Q: What does optPBE-vdW give for Sr2CuPbTe4 [P2/m]?
A: The density of states within about 0.2 eV of the Fermi level is 0.644 states/eV per atom.

Q: What does SCAN give for NaYS₂ (sodium yttrium sulfide) [R-3m]?
A: The volume is 22.4 Å³ per atom.
When NaYS2 (R-3m) is measured, the volume is 22.49 Å³/atom (302 K, diffraction).

Task: estimate the LDA result for ZnSiN2 [I-42d].
Answer: formation energy -1.09 eV per atom

Q: What does PBEsol+D3(BJ) give for GaAl2P3 [I-4m2] (-1% biaxial strain in the (001) plane)?
A: The volume is 19.9 Å³ per atom.